DFT results

Ru2GeAl (P4/mmm) | r2SCAN meta-GGA | V/N 13.3 Å³ per atom
ZrSiO₄ (F4̄3m, cubic) | DFT-LDA | V/N 22.8 Å³ per atom; vs experimental value: ZrSiO4 (I41/amd): volume 10.91 Å³/atom (diffraction)